crystal	space group	case	theory	remark	result	experimental value
orthorhombic TaNb3Ni8Cu4	Fmm2	-	PET-OMat-S (machine-learned potential)	-	volume 12.7 Å³ per atom	-
Y5InTe4	-	(001) film, about 9 Å thick (on the ordered crystal's own axes), with Ga for the outermost In	DFT-r2SCAN	-	workfunction 3.05 eV	-
monoclinic In2Ga2AlN5	Cm	-	DFT-r2SCAN	-	ΔH_f -0.57 eV atom⁻¹	-
tetragonal Ga2Te5	I4/m	Ta at the Te position (Ta_Te) (3-fold site), 1 in every 20 substituted	DFT (LDA)	doubtful: it includes the strain energy of another functional's geometry	energy of substitution 3.29 eV	-
orthorhombic Nb2Pt3	Immm	(001)-oriented surface, slab thickness = 21.2 Å	DFT-PBEsol	-	near-Fermi-level density of states (DOS, window half-width ≈ 0.2 eV) 0.880 states/eV per atom	-
triclinic Sn2SiGe2	P1	neutral Sn self-interstitial (Sn_i), supercell of 30 atoms	DFT-PBEsol	-	near-Fermi-level density of states (DOS, window half-width ≈ 0.4 eV) 0.195 states/eV per atom	-
CrFe2Pt9	P4/mmm	neutral Fe vacancy, 48-atom cell, from the pure elements	DFT-r2SCAN	not the ground state	formation energy E_f 1.49 eV	-
trigonal MgZn5S3Te3	P3m1	neutral Zn-on-Te antisite defect (Zn_Te) (site 3 of 3), supercell of 36 atoms	DFT-r2SCAN	-	total magnetic moment per cell 1.981 μ_B; maximum local spin moment 0.231 μ_B	-
triclinic Fe7Ga3	P-1	Cd at the Ga position (Cd_Ga) (next to 12 Fe), 1 in every 9 substituted	BEEF-vdW	-	near-Fermi-level density of states (DOS, window half-width ≈ 0.4 eV) 0.678 states/eV per atom; degree of spin polarisation around E_F -41.96 %; total magnetic moment per cell 46.84 μ_B; maximum local spin moment 2.374 μ_B	-
KLi2SbSe4	I-42m	(100) surface, 7.0 Å film	DFT (LDA)	-	electron affinity χ 4.05 eV	-
monoclinic Bi4S3	C2/m	-	rev-vdW-DF2	-	cell length a 7.236 angstrom; b 4.204 angstrom; c lattice constant 13.28 angstrom; calculated density 7.800 g/cm^3; mean nearest-neighbor separation 2.886 angstrom; mean interatomic distance between sulfur and its 3 nearest neighbouring atoms 2.858 angstrom	Bi4S3 (ikunolite, R-3m): density 7.97 g/cm³ (natural mineral, about 8% of S replaced by Se, X-ray cell)
trigonal Ru2Co7Cu7	P3m1	Ir at the Co position (Ir_Co) (site 5 of 7), 4.76% Ir doping	DFT-PBEsol	-	near-Fermi-level density of states (DOS, window half-width ≈ 0.4 eV) 0.852 states/eV per atom; degree of spin polarisation around E_F -36.80 %; total magnetic moment per cell 30.02 μ_B; maximum local spin moment 1.652 μ_B	-
orthorhombic YAgSi	Pnma	-	DFT-PBEsol	-	near-Fermi-level density of states (DOS, window half-width ≈ 0.4 eV) 0.267 states/eV per atom	-
hexagonal HfNiAl	P-62m	Au at the Ni position (Au_Ni) (6-fold site), 1 in every 9 substituted	DFT-r2SCAN	-	cell length a 6.854 angstrom; c lattice constant 3.473 angstrom; mean dopant–neighbour distance over the 6 closest atoms 2.550 angstrom; atomic volume change ΔΩ/Ω_0 2.250 %	-
Nb2WTiC4	R3m	(11-20) surface, 7.7 Å film	r2SCAN+D3(BJ)	-	workfunction 3.89 eV	-
orthorhombic ZnGeO3	Pnma	Sn at the Zn position (Sn_Zn), 1 in every 8 substituted	DFT-r2SCAN	-	cell length a 5.139 angstrom; b 7.359 angstrom; c lattice constant 5.054 angstrom; mean dopant–neighbour distance over the 4 closest atoms 2.302 angstrom; atomic volume change ΔΩ/Ω_0 3.190 %	-
monoclinic RbHgSbSe3	P21/c	-	DFT-HSE06	-	volume 33.2 Å³ per atom	volume 30.79 Å³/atom (diffraction)
LuSi2NbO8	I-4	neutral Si vacancy (site 2 of 2), 48-atom cell	DD-r2SCANH	-	theoretical gap between the highest occupied and lowest unoccupied levels 3.538 eV; total magnetic moment per cell 4 μ_B; maximum local spin moment 0.823 μ_B	-
orthorhombic V4Pd	Fmmm	-	MEAM (force field)	-	volume 14.1 Å³ per atom	-
orthorhombic Ta14SiGe	Cmmm	-	PET-OMat-S (machine-learned potential)	-	volume 17.8 Å³ per atom	-
HfTi4Al2C3	R3m	Mn substituting for Hf, 1 in 4	DFT-r2SCAN	-	near-Fermi-level density of states (DOS, window half-width ≈ 0.4 eV) 0.351 states/eV per atom; degree of spin polarisation around E_F 8.97 %; total magnetic moment per cell 2.398 μ_B; maximum local spin moment 2.723 μ_B	-
A15 V3Co	-	Ru at the vanadium position (Ru_V), 1 in every 24 substituted	DFT-HSE06	-	energy of substitution -0.04 eV	-
tetragonal La2PdAu3Ge4	P4mm	Pt at the Au position (Pt_Au) (5-fold site), 1 in every 12 substituted	DFT-r2SCAN	-	cell length a 4.457 angstrom; c lattice constant 10.32 angstrom; mean dopant–neighbour distance over the 5 closest atoms 2.511 angstrom; atomic volume change ΔΩ/Ω_0 -0.576 %	-
CrIr2	-	thin (001)-oriented layer, thickness ≈ 8 Å, indexed as {0001} in the underlying hexagonal cell, Co substituted for the outermost Ir	DFT-PBEsol	doubtful	net magnetic moment μ 0.03 Bohr magnetons per atom	-